Mg5Pt3 (I4/mcm, no. 140), (100) face, 10.2 Å film; PBEsol (remark: doubtful); density of states within about 0.2 eV of the Fermi level 0.393 states/eV per atom
Sr6Ga5N (R-3c, no. 167); BEEF-vdW; density of states within about 0.4 eV of the Fermi level 0.425 states/eV per atom
Zr4InN3 (P63/mmc, no. 194), P_N center (site 2 of 2), 1 in 18; TM (remark: doubtful: it includes the strain energy of another functional's geometry); substitution energy 2.36 eV
ordered Hf0.5Zr0.5Ge (Pmc21, no. 26), (010) face, 10.7 Å film; r2SCAN; density of states within about 0.2 eV of the Fermi level 0.677 states/eV per atom
Rb2NaRuF6 (Fm-3m, no. 225), (110) face, 6.0 Å film; HSE06; ionization potential 5.48 eV
Ga5AlN4P2 (R3); HSE03; calculated widest gap near the Fermi level 1.185 eV; calculated gap between filled and empty levels 1.185 eV
Ca6InO8 (Fm-3m), neutral In-on-Ca antisite, 30-atom cell, from the pure elements; AM05 (remark: doubtful: it includes the strain energy of another functional's geometry); defect formation energy 1.28 eV
Zn2HgIn3P3S3 (Cm); HSE06; calculated band gap 1.44 eV
Nb3B2 (P4/mbm); mBEEF; density of states within about 0.4 eV of the Fermi level 0.299 states/eV per atom
Ca2Cu4AlGe3 (C222), Ag substituting for Cu (site 3 of 3), 1 in 12; PET-OMat-S (machine-learned potential); substitution energy 0.36 eV
Li3Ca2Sc3 (Amm2, no. 38); r2SCAN; energy of formation 0.29 eV per atom
Ba2CuO4 (I4/mmm), neutral O vacancy (next to 1 Cu), 35-atom cell; optPBE-vdW (remark: doubtful: the average over energy may be far from the value at the Fermi level itself, and can even change the other way); density of states within about 0.4 eV of the Fermi level 0.454 states/eV per atom
Ni3Cu4 (C2/m, no. 12), (100) face, 4.1 Å film; PET-OMat-S (machine-learned potential); surface energy 1.92 J/m²
TiVMo6 (P4/mmm, no. 123), Sn_V center, 1 in 4; LDA; density of states within about 0.4 eV of the Fermi level 0.739 states/eV per atom
NbNi5 (F-43m, no. 216), vanadium dopant on a Nb site, 1 in 4; r²SCAN+rVV10; substitution energy 1.16 eV
ordered In0.8Al0.2As0.2Sb0.8 (I-4m2, no. 119); PBEsol; volume 32.3 Å³ per atom
Ti3Ir2Ge3 (P-62m, no. 189), neutral Ti_Ir center, 24-atom cell, from the pure elements; LDA (remark: doubtful: it includes the strain energy of another functional's geometry); defect formation energy 1.58 eV
AgBr, (110)-cut slab, about 14 Å thick; PBEsol; electron affinity 4.78 eV
Ta3TiVC5 (I4mm), (110) surface, 6.6 Å film; PBEsol; surface energy 1.71 J/m²
ScHf2B6 (P-31m, no. 162), neutral V_B center, 27-atom cell; rMS-RPBEl (remark: doubtful); density of states within about 0.4 eV of the Fermi level 0.262 states/eV per atom
rock-salt ZnO (Fm-3m, no. 225), Fe_Zn center, 1 in 16; r²SCAN+rVV10 (remark: doubtful: the run may have ended in a false, metastable or unconverged electronic or spin state); substitution energy 1.18 eV
Mg4ZnGa (P4/mmm, no. 123), (110) face, 11.5 Å film; vdW-DF-C09 (remark: doubtful: it includes the strain energy of another functional's geometry); surface energy 0.98 J/m²
Ta2Ru3 (I4/mmm, no. 139); r2SCAN; energy of formation -0.29 eV per atom
KMnSbI6 (P312, no. 149), neutral V_I center, 27-atom cell, from the pure elements; LDA (remark: doubtful: it includes the strain energy of another functional's geometry); defect formation energy 2.46 eV
Sr2GeO4 (P21/c, no. 14), S_O center (site 1 of 4), 1 in 16; r2SCAN; calculated widest gap near the Fermi level 4.090 eV; calculated gap between filled and empty levels 4.090 eV
HfNi2B2 (I4/mmm, no. 139); HSEsol; density of states within about 0.2 eV of the Fermi level 0.353 states/eV per atom
Zr3Co3ZnHg2 (Amm2, no. 38); PBEsol; mean distance from Hg to its 12 nearest neighbours 2.944 Å
NbNi8 (I4/mmm, no. 139), (100) face, 15.0 Å film; r2SCAN; density of states within about 0.2 eV of the Fermi level 0.883 states/eV per atom; spin polarisation near the Fermi level -66.35 %; largest spin moment on one atom 0.962 μB
ordered Zr3Sn0.5Ge0.5Si (Amm2, no. 38); N12; energy of formation -0.96 eV per atom
In2AlNP2 (Imm2), (010) surface, 9.8 Å film; r2SCAN; electron affinity 4.29 eV
hexagonal close-packed Ba, (0001) face, 7.1 Å film; LDA; surface energy 0.41 J/m²
LaPO4 (P21/c, no. 14), neutral H_i center, 24-atom cell; r²SCANh; calculated widest gap near the Fermi level 4.255 eV; calculated gap between filled and empty levels 2.139 eV; net spin moment of the cell 1 μB; largest spin moment on one atom 0.091 μB [measured: undoped LaPO4 (P21/c): optical gap = 8.0 eV (host exciton creation energy near 10 K)]